First-principles data

Na2AuCuSe2 (C2/m) by LDA -> calculated VBM–CBM gap 0.24 eV
Mg2O4Ti (Imma), under an applied pressure of 4 GPa by PBEsol -> atomic volume 10.4 A^3/atom
BaVAs2O8 (C2/m) by AM05 -> net spin moment 0.08 μ_B/atom
CuNi3V4 (Fmm2), +1.5% biaxial (001) strain at constant perpendicular cell length by PET-OMAD-S (machine-learned potential) -> energy difference ΔE with respect to the unstrained lattice 7.060 meV atom⁻¹, mean in-plane stress σ∥ (positive = tensile) 6.303 GPa
BaH6Si (Fm-3m) by PBEsol -> atomic volume 17.1 A^3/atom
In2Se (P-3m1) by r²SCAN+rVV10 -> DOS within ~0.2 eV of EF 0.296 states/eV per atom
Al2RuTi (F-43m), +1.5% isotropic strain within the (111) plane by PBEsol -> CBM effective mass 0.38 m_0
Cu3S2Se (P-4m2) by r2SCAN -> ΔHf -0.26 eV per atom
AlB4Mn2W (Pmmm) by r2SCAN -> longitudinal sound velocity vl (polycrystalline) 7.382 km/s, isotropic aggregate VS 4.419 km/s, ΘD (elastic) 693.2 K
F6MgTc (R-3), under an applied pressure of 10 GPa by PBEsol -> atomic volume 10.6 A^3/atom
C2H6N10O2 (P-1), +1% biaxial strain in the (001) plane by HSE06+D3 -> maximum distance from O to its first-shell neighbors 1.303 angstrom, strain perpendicular to the (001) plane -0.406 %
CrPTi (P-62m) by PBEsol -> atomic volume 12.4 A^3/atom [expt.: volume 12.96 Å³/atom (diffraction)]
Hg2SSeTe6Zn6 (Cm) by HSE06 -> atomic volume 28.6 A^3/atom
HgS5SeZn5 (P3m1) by LDA -> C13 50.80 GPa, C33 152.7 GPa, C44 25.45 GPa, Poisson's ratio (Voigt–Reuss–Hill average) 0.329, longitudinal sound velocity vl (polycrystalline) 4.742 km/s, isotropic aggregate VS 2.394 km/s
W4Nb5 (P-3m1) by HSE06 -> DOS within ~0.2 eV of EF 0.644 states/eV per atom
Ru2TaTi (Pmma), +1.5% biaxial (010) strain at constant perpendicular cell length by PBEsol -> DOS within ~0.2 eV of EF 0.630 states/eV per atom, energy difference ΔE with respect to the unstrained lattice 9.751 meV atom⁻¹, mean in-plane stress σ∥ (positive = tensile) 7.101 GPa
Al2Te3 (Imm2) by AM05 -> atomic volume 32.4 A^3/atom
AsCdGePSn (P1) by r2SCAN -> ΔHf -0.06 eV per atom
Ge7Si (P-4m2), +3% strain applied along the [001] axis by r2SCAN -> lattice parameter a 3.959 angstrom, lattice parameter c 11.60 angstrom, volumetric mass density 4.900 g/cc, mean nearest-neighbour (NN) spacing 2.448 angstrom, shortest Ge–neighbor distance in the first coordination shell 2.426 angstrom, maximum distance from Ge to its first-shell neighbors 2.466 angstrom
Br5In2K3 (I4/mmm), -3.6% biaxial (100) strain at constant perpendicular cell length by GW (G0W0@r²SCAN) -> calculated VBM–CBM gap 2.54 eV
BaF6MnZn (P312) by mBEEF (remark: doubtful: it includes the strain energy of another functional's geometry) -> ΔHf -3.20 eV per atom
AlAs4Ga6Sb3 (Imm2) by PET-MAD-S 1.6 (machine-learned potential) -> Voigt–Reuss–Hill shear modulus 36.39 GPa, VRH-averaged elastic modulus E 90.47 GPa, Poisson's ratio (Voigt–Reuss–Hill average) 0.243, hardness (Vickers, empirical estimate) 5.495 GPa, longitudinal sound velocity vl (polycrystalline) 4.541 km/s, isotropic aggregate VS 2.646 km/s
Mn4PbSi3Sr2 (Amm2), fixed Sr2Mn4Si3Ge cell by HSEsol -> net spin moment 1.33 μ_B/atom
Al2CaTe4 (I422), +3% isotropic strain within the (110) plane by HSE06 -> calculated minimum direct band gap 2.154 eV, harmonic mean of the directional hole effective masses 0.512 m_0, energy difference ΔE with respect to the unstrained lattice 11.50 meV atom⁻¹, mean in-plane stress σ∥ (positive = tensile) 1.870 GPa
As5Ga3In5Sb3 (R3m), +2.4% biaxial (0001) strain at constant perpendicular cell length by PBEsol -> energy difference ΔE with respect to the unstrained lattice 11.42 meV atom⁻¹, mean in-plane stress σ∥ (positive = tensile) 2.593 GPa
P2Pt2U (P4/nmm) by HSE06 -> atomic volume 17.1 A^3/atom
CrIr3 (P63/mmc), +0.75% strain applied along the [0001] axis by LDA -> DOS within ~0.2 eV of EF 0.826 states/eV per atom, largest atomic spin magnetic moment 0.000 μB
Ga2Mn3Ni3 (Pmmm) by PBEsol (remark: not the ground state) -> atomic volume 11.8 A^3/atom
S2Ti, nanosheet by PET-OMat-S (machine-learned potential) (remark: without LO-TO splitting) -> ω_max(Γ) 371 cm⁻¹
Cu2S4SiSr (P-42c), under an applied pressure of 3 GPa by HSE06 -> calculated VBM–CBM gap 2.08 eV [expt.: Cu2S4SiSr (P3121) at ambient pressure: band gap 3.04 eV (powder, 295 K, diffuse reflectance)]
F6MnTi (Fm-3m), -1.5% isotropic strain within the (111) plane by WC -> atomic volume 15.4 A^3/atom
NiSi3V (Cmmm) by PBEsol (remark: without LO-TO splitting) -> ω_max(Γ) 550 cm⁻¹